Crystal, Space group, Case, Theory, Remark, Result, experimental value
TaMoS2Se2, P3m1, "Te_Se center (next to 3 Mo), 1 in every 8 substituted", rev-vdW-DF2, -, ΔE_sub 0.6 eV, -
β-GaS, P63/mmc, "sheet, 1 layer", LDA, -, electron affinity 4.1 eV, -
ordered W0.75Mo0.25S1.25Se0.75, Cm, "Bi_Se center (site 1 of 3), 1 in every 6 substituted", PBE+D3(BJ), -, ΔE_sub 2.3 eV, -
vacancy-ordered double perovskite Rb2SnCl6, -, "(111) facet, thickness t = 11.7 Å", PBE0@PBE, -, computed E_g 4.8 eV, "bulk Rb2SnCl6 (Fm-3m): optical gap = 4.42 eV (powder, diffuse reflectance)"
Ge2SbAuTe5, P3m1, -, LDA, doubtful: it includes the strain energy of another functional's geometry, ΔH_f 0.0 eV per atom, -
BC8 Ge, -, "(110) facet, H-terminated 7.4 Å slab", BLYP, -, electron affinity 3.8 eV, -
KBiS2, P4/mmm, "(110) facet, thickness t = 14.8 Å", PBE, doubtful: it includes the strain energy of another functional's geometry, surface energy γ 0.0 J m⁻², -
ordered Sn0.5Ge0.5C, P3m1, "Sb_Ge center (site 1 of 2), Sb doping level: 25%", PBE, doubtful, net magnetic moment of the simulation cell (spin only) 0.183 μB; largest local magnetic moment (spin contribution) 0.021 μB, -
WSeTe, P-3m1, "two-dimensional crystal, N = 2 layers", PBE, -, computed E_g^dir 1.354 eV, -
LaP3O9, C2221, "neutral Vac_O center (site 1 of 5), 26 atoms/cell", HSE06, -, computed maximum gap around the Fermi energy 7.168 eV; computed energy separation between the highest filled and lowest empty states 7.168 eV, -
ordered Mg0.25Cd0.5Zn0.25O, P3m1, -, LDA, doubtful: it includes the strain energy of another functional's geometry, ΔH_f -1.8 eV per atom, -
rock-salt AgCl, Fm-3m, "(001) surface, 8.2 Å film", PBE, doubtful: it includes the strain energy of another functional's geometry, surface energy γ 0.1 J m⁻², -
TiCoCuAl, P4mm, -, PBEsol, -, density of electronic states g(E) within roughly 0.2 eV on either side of the Fermi level 0.701 states/eV per atom; Fermi-surface average of v_F 3.024 10⁵ m/s, -
In, -, "film, in (110) orientation,, approximately 13 Å thick, with Ta on the outermost In sites", PW91, -, density of electronic states g(E) within roughly 0.2 eV on either side of the Fermi level 1.696 states/eV per atom, -
CuAlH4, Cmmm, "(100) facet, thickness t = 11.8 Å", PBE+D3(BJ), -, density of electronic states g(E) within roughly 0.2 eV on either side of the Fermi level 0.062 states/eV per atom, -
SiO2, C2221, -, r2SCAN, -, a-axis length 4.937 Å; b-axis length 8.819 Å; unit-cell parameter c 8.217 Å; ρ_calc 2.231 g/cm^3; mean nearest-neighbour (NN) spacing 1.607 Å; minimum atomic pair distance r_min 1.602 Å, "a = 5.034, b = 8.755, c = 8.212 Å (diffraction, on the paper's own axes), density = 2.26 g/cm³ (α-tridymite, natural mineral)"
LiTa2S4, -, "neutral Vac_S center (6-fold site) in a sheet, 28-atom supercell, elemental reference states", PET-MAD-S 1.6 (machine-learned potential), -, E_f 4.4 eV, -
ordered Sn1.5Ge1.5H, -, "two-dimensional crystal, fluorine replacing the outermost hydrogen", PBEsol, -, ionization potential 6.7 eV, -
Bi2Te3, R-3m, "two-dimensional crystal, 1-layer slab", HSE06, -, electron affinity 4.3 eV, Bi2Te3 (R-3m): electron affinity = 5.2 eV
rhombohedral In2O3, -, "(0001) facet, thickness t = 9.8 Å", PBE+D3(BJ), -, computed E_g^dir 1.316 eV, "bulk In2O3 (bixbyite, Ia-3): band gap = 2.9 eV (direct)"
In2AlAs3, Imm2, "(100) facet, thickness t = 8.4 Å", LDA, doubtful: it includes the strain energy of another functional's geometry, surface energy γ 0.7 J m⁻², -
Co2ZrSi2, I4/mmm, -, SevenNet-l3i5 (machine-learned potential), -, ΔH_f -0.8 eV per atom, -
ordered WSe1.5S0.5, Cm, "two-dimensional crystal, 1-layer slab", r²SCAN+D3(BJ), doubtful: it includes the strain energy of another functional's geometry, ΔH_f -0.6 eV per atom, -
HfPdSi, Pnma, "(010) surface, 7.7 Å film", PBEsol, -, work function Φ 4.4 eV, -
WMn2Sn, Fm-3m, -, PBE, -, a-axis length 6.094 Å, a = 6.317 Å (diffraction)
ordered GaSe0.75S0.25, Cm, "two-dimensional crystal, N = 2 layers", rVV10, -, electron effective mass m* 0.15 m_0, -
ordered Sb2S0.5SeTe1.5, Cm, -, r²SCAN+D4, doubtful: it includes the strain energy of another functional's geometry, ΔH_f -0.2 eV per atom, -
HfSe3, -, sheet, r2SCAN, -, ΔH_f -1.1 eV per atom, -
β-Si3N4, -, "(0001) facet, thickness t = 4.4 Å", HSE06@PBE, -, computed E_g 2.7 eV, bulk Si3N4 (amorphous): band gap = 5.0 eV (stoichiometric)
SbAsI6, R3, "two-dimensional crystal, 1-layer slab", r²SCAN+rVV10, -, ionization potential 6.2 eV, -
LuBiV2O8, I-4, -, PBEsol, -, computed E_g 2.3 eV, -
MnZn, Pm-3m, -, PBE, -, magnetic moment per atom 1.4 Bohr magnetons per atom, -